Computed values

| Compound | Symmetry | System | Functional | Remark | Result | measured |
|---|---|---|---|---|---|---|
| coloradoite (mercuric telluride) | - | - | DFT-LDA | doubtful: it includes the strain energy of another functional's geometry | formation energy -0.15 eV per atom | formation enthalpy = -33.9 kJ/mol (298 K) |
| zirconium orthosilicate | P2 | - | DFT-LDA | - | formation energy -3.20 eV per atom | ZrSiO4 (phase not stated): formation enthalpy = -2024 kJ/mol (single crystal, 298.15 K, derived from oxide decomposition equilibrium) |
| SnTiS₂Se₂ | P2/m | Al_Sn defect, sublattice concentration 1/4 | PBE+D3(BJ) | - | substitution energy -1.08 eV | - |
| ordered Sc₀.₅Ga₀.₂₅Al₀.₂₅N | I4̄ | neutral V_Ga defect, supercell of 32 atoms | DFT (PBEsol) | - | mean outward shift of the defect site's first shell of neighbours 0.432 Å; largest shift of a host atom 0.442 Å | - |
| Hf2ZrTiO8 | Cmm2 | neutral O vacancy (site 4 of 4), 24-atom cell, from the pure elements | DFT (PBEsol) | doubtful: it includes the strain energy of another functional's geometry | formation energy 6.38 eV | - |
| Li₃PSe₂S₂ | Fmm2 | - | DFT (PBE) | - | formation energy -0.85 eV per atom | - |
| ordered MgS₀.₅Se₀.₅ | P3m1 | P_Se defect, sublattice concentration 1/9 | HSEsol | - | computed widest gap near the Fermi level 2.146 eV; computed gap between filled and empty levels 0.939 eV; net spin moment of the cell 1 μB; largest spin moment on one atom 0.301 μB | - |
| monoclinic GaAlO3 | C2/m | (100) surface, 5.9 Å film | HSE06@PBE | - | ionization energy 8.55 eV | - |
| SnMgAs₂ | R3m | (112̄0) slab, 8.7 Å thick | DFT (PBE) | - | surface energy 0.46 J/m² | - |
| Al₅Ta₃ | Pmmm | Zr_Ta defect (next to 10 Al and 2 Ta), 16.7% Zr-doped, under +1.2% (010) epitaxial strain | r2SCAN meta-GGA | - | density of states within about 0.4 eV of the Fermi level 0.421 states/eV per atom | - |
| guanajuatite (bismuth(III) selenide) | - | two-dimensional (2D) nanosheet, 2L | r2SCAN+D4 | - | ionization energy 5.50 eV | - |
| α-GeSe | Pnma | - | rev-vdW-DF2 | - | lattice constant a 11.00 Å; lattice constant b 3.891 Å; lattice constant c 4.381 Å; density 5.368 g/cm³; mean distance to the nearest neighbour 2.589 Å; mean spacing of the layers 5.501 Å | a = 10.828, b = 3.834, c = 4.382 Å (orthorhombic Pnma, 300 K, Pnma setting, powder XRD, on the paper's own axes), density = 5.6 g/cm³ (orthorhombic, 298 K) |